Computed values

PtSn2S5Se (P3m1) by r²SCAN+D3(BJ) => bulk modulus 39 GPa
HgZn3Se4 (P-43m) by HSE => calculated band gap 1.57 eV
Al₂Ga₂N₃P (No. 35), +1.5% (001) biaxial strain, out-of-plane dimension fixed by r²SCAN (remark: without LO-TO splitting) => highest zone-center phonon 590 cm-1
Zr2Ti2Se3S5 (Cm) by r²SCAN+D3(BJ) => density 4.249 g/cm³, lattice constant a 11.84 Å, lattice constant b 7.177 Å, lattice constant c 8.562 Å, β of the conventional cell 133.5 °, mean distance from S to its 3 nearest neighbours 2.489 Å
Sc6CoNi3Zn2 (I4mm), +0.8% biaxial strain in the (001) plane by MACE-MPA-0 (machine-learned potential) => lowest optical phonon at the zone centre (negative if imaginary) 63.89 cm⁻¹
MnP-type NiSi by r²SCAN => lowest optical phonon at the zone centre (negative if imaginary) 160.4 cm⁻¹
rubidium manganese iodide Rb₂MnI₄ (No. 139) by MACE-MPA-0 (machine-learned potential) => shear modulus (Hill average) 8.03 GPa, Young's modulus (Hill average) 20.41 GPa, highest zone-centre vibration of the computed cell 140.2 cm⁻¹, Poisson's ratio (Hill average) 0.272, longitudinal speed of sound in a polycrystal 2.574 km/s, transverse speed of sound in a polycrystal 1.441 km/s
V2MoO8 (Cmm2), +2% biaxial strain in the (001) plane, other dimensions held by HSE12 => calculated smallest direct gap 2.972 eV
CdPb₄S₃Se₂ (No. 107) by MS0 => hole mass (harmonic mean over directions) 0.211 m_e
HfPd2Si2 (I4/mmm) by PET-OMAD-S (machine-learned potential) (remark: doubtful: the cell is unstable against strain in DFT) => bulk modulus 175 GPa
CoMg intermetallic (No. 221) by MACE-MPA-0 (machine-learned potential) => volume 14.2 Å³/atom [expt.: CoMg (Fd-3m): volume = 15.57 Å³/atom (diffraction)]
cesium sodium gallium hydride Cs₂NaGaH₆ (No. 225), in the Cs₂NaInH₆ lattice by DD-RSH-CAM => calculated smallest direct gap 3.388 eV
AlPbTe3 (P-31m) by SCAN (remark: doubtful: it includes the strain energy of another functional's geometry) => formation energy -0.15 eV/atom
ZrVSn intermetallic (No. 129) by HISS+SOC => lowest optical phonon at the zone centre (negative if imaginary) 86.58 cm⁻¹
AlCl₂GaO₂ (No. 25) by optB88-vdW => volume 15.6 Å³/atom
scandium bismuth aluminum oxide ScBiAl₂O₆ (No. 146) by SG4 => hole mass (harmonic mean over directions) 1.504 m_e, energy of mixing from BiAlO3 and ScAlO3 in the R3c structure 38.09 meV/atom